First-principles data

## SnO2 (space group P6222)
HSE06@PBE results
calculated minimum vertical band gap: 3.528 eV
experimental value: SnO2 (rutile, P42/mnm): band gap 3.8 eV (powder, UV-vis-NIR diffuse reflectance)

## sinoite (Si₂N₂O), (001)-plane biaxial strain: -3%
PBE+D3(BJ) results
calculated minimum vertical band gap: 5.529 eV

## ordered InGa₀.₅Al₀.₅O₃ (space group #187), (0001)-plane biaxial strain: +2%
GW (G₀W₀@PBE) results
calculated minimum vertical band gap: 3.146 eV

## skippenite (Bi2Se2Te) (space group R-3m)
DFT (LDA) results
calculated minimum vertical band gap: 0.430 eV
experimental value: Bi2Se2Te (alloy, R-3m): band gap 0.25 eV (ARPES at 10-80 K)

## aluminum chloride AlCl₃ (space group #12), +1% axial strain along [010] at fixed cross-section
PBE0 results
calculated minimum vertical band gap: 7.409 eV

## yttrium scandium nitride YSc₂N₃ (space group #71)
DFT-HSE06 results
calculated minimum vertical band gap: 1.535 eV

## GeTiO₄ (space group #216), (001)-plane biaxial strain: -3%
revPBE results
calculated minimum vertical band gap: 4.417 eV

## WSSe, sheet, +1% uniaxial strain in its plane, at right angles to a shortest lattice vector
DFT-PBEsol results
calculated minimum vertical band gap: 1.665 eV

## AuSbSSe (space group R3m), at 3 GPa
DFT-PBEsol results
calculated minimum vertical band gap: 1.345 eV

## scandium indium aluminum nitride Sc₅InAlN₇ (space group #8)
DFT-PBEsol results
calculated minimum vertical band gap: 1.060 eV

## ordered Y₂Hf₀.₅Zr₀.₅O₅ (space group #38), (100)-plane biaxial strain: +2.25%
HSE06@PBE results
calculated minimum vertical band gap: 5.785 eV

## ordered Sn₀.₅Si₀.₅O₂ (space group #5)
DFT-HSE06 results
calculated minimum vertical band gap: 4.860 eV

## PbSrTi2O6 (space group Fm-3m)
revPBE results
calculated minimum vertical band gap: 2.035 eV

## aluminum indium gallium arsenide AlInGa₄As₆ (space group #8), (001)-plane biaxial strain: +1.2%
DFT-r2SCAN results
calculated minimum vertical band gap: 0.835 eV

## ordered W₀.₅Mo₀.₅Te₂ (space group #164), under uniaxial strain of +1% in the [0001] direction
HSE06@PBE results
calculated minimum vertical band gap: 1.466 eV

## NaSbBr2Cl2 (space group Pm), +1% biaxial strain in the (100) plane
PBE0@PBE results
calculated minimum vertical band gap: 3.653 eV

## ordered Ga₀.₅Al₀.₅N (space group #156), (0001)-plane biaxial strain: -1%
HSE06@PBE results
calculated minimum vertical band gap: 3.903 eV

## ordered AlAs₀.₅Sb₀.₅ (space group #160), (11-20)-plane biaxial strain: +1%
HSE06@PBE results
calculated minimum vertical band gap: 0.832 eV

## w-BN (space group P63mc), -3% biaxial strain in the (10-10) plane, other dimensions held
HSE06@PBE results
calculated minimum vertical band gap: 9.697 eV
experimental value: BN (hexagonal (layered), P63/mmc): smallest direct gap 6.42 eV (film, 300 K, photocurrent excitation spectroscopy)

## GaAlO3 (space group Cm), +0.5% biaxial strain in the (001) plane
DFT-PBE results
calculated minimum vertical band gap: 3.035 eV
experimental value: GaAlO3 (alloy, R-3c): band gap 6.45 eV (film, XPS energy-loss onset)

## HfNiSi (space group F-43m), -1.5% biaxial strain in the (001) plane
GW (G₀W₀@PBE) results
calculated minimum vertical band gap: 1.762 eV

## Li2TaNbO6 (space group R-3)
GLLB-SC results
calculated minimum vertical band gap: 5.442 eV

## Sc5InN6 (space group P2/m), +2% uniaxial strain along [010]
DFT-PBE results
calculated minimum vertical band gap: 0.494 eV

## zinc blende AlN, lattice fixed to that of GaN
LDA+SOC results
calculated minimum vertical band gap: 3.456 eV
experimental value: AlN (F-43m): smallest direct gap 5.93 eV (film, spectroscopic ellipsometry)

## CsYHgSe3 (space group Cmcm), -1% biaxial strain in the (001) plane
DFT (LDA) results
calculated minimum vertical band gap: 1.363 eV
experimental value: unstrained CsYHgSe3 (Cmcm): band gap 2.54 eV (single crystal, (001) face, single-crystal optical absorption)

## LuNaSSe (space group #109), under uniaxial strain of +0.5% in the [110] direction
PBE+rVV10L results
calculated minimum vertical band gap: 1.923 eV

## Cs₂PNO₆ (space group #6), (100)-plane biaxial strain: -2%
PBE0@PBE results
calculated minimum vertical band gap: 5.915 eV

## t-HfO₂, under uniaxial strain of -0.5% in the [001] direction
RPBE results
calculated minimum vertical band gap: 4.937 eV
experimental value: unstrained HfO2 (monoclinic, P21/c): smallest direct gap 5.61 eV (powder, 300 K, diffuse reflectance)

## HgCd₂S₂Se (space group #44), lattice fixed to that of HgZn₂S₂Se
DFT-PBEsol results
calculated minimum vertical band gap: 0.456 eV

## lithium scandium gallium sulfide Li₃ScGa₂S₆, 2D slab
DFT-PBE results
calculated minimum vertical band gap: 2.555 eV

## PbSi₅N₈ (space group #6)
GFN1-xTB (tight binding) results
calculated minimum vertical band gap: 2.161 eV

## vacancy-ordered double perovskite Cs₂SnCl₆
HSE06@PBE results
calculated minimum vertical band gap: 3.966 eV
experimental value: optical gap 4.89 eV (powder, diffuse reflectance)